HSE12s gives Y2O [No. 164] a density of states within about 0.2 eV of the Fermi level of 0.876 states/eV per atom and a mean Fermi velocity of 3.431 10⁵ m/s.
MACE-MPA-0 (machine-learned potential) predicts that SrCuO2 [Cmmm] has a bulk modulus of 84 GPa.
PBEsol+SOC predicts that lanthanum pyrosilicate [No. 12] has a theoretical band gap of 4.57 eV.
GGA-PBEsol predicts that Hf3NbO8 [No. 65] (+4.5% [010] uniaxial strain, lateral dimensions fixed) has a density of states within about 0.4 eV of the Fermi level of 0.408 states/eV per atom, an energy relative to the unstrained cell of 32.40 meV/atom and a uniaxial stress, positive in tension of 21.48 GPa.
GGA-PBEsol predicts that Mn2CuCoSe4 [No. 111] (remark: doubtful) has a density of states within about 0.2 eV of the Fermi level of 0.576 states/eV per atom, a spin polarisation near the Fermi level of 85.18 % and a largest spin moment on one atom of 3.452 μB.
As measured, unstrained Cr2Se3 (R-3) has a volume of 19.49 Å³/atom (diffraction). r2SCAN meta-GGA gives chromium sesquiselenide [No. 163] ((0001) plane strained biaxially by +3%) a volume of 21.2 Å³ per atom.
SevenNet-l3i5+D3(BJ) (machine-learned potential) gives Sc2Si4O11 [No. 2] a shear modulus (Hill average) of 28.88 GPa, a Young's modulus (Hill average) of 75.02 GPa and a Poisson's ratio (Hill average) of 0.299.
r2SCAN meta-GGA predicts that KAg2PO4 [No. 121] has a hole mass (harmonic mean over directions) of 1.139 m_e.
r2SCAN meta-GGA gives Pt4NiCu5 [No. 123] a density of states within about 0.2 eV of the Fermi level of 0.863 states/eV per atom, a spin polarisation near the Fermi level of -29.01 % and a largest spin moment on one atom of 0.465 μB.
r2SCAN meta-GGA gives In2GaN3 [P-4m2] a formation energy of -0.23 eV per atom.
HSE06 hybrid DFT gives Na3Mn2AsO6 [No. 12] (in the Na3Mn2SbO6 lattice) a mean distance to the nearest neighbour of 2.062 Å and a mean distance from the As site to its 6 nearest neighbours of 1.885 Å.
HSE06 hybrid DFT gives germanium carbide [No. 115] (in the SiC lattice) a theoretical band gap of 0.00 eV.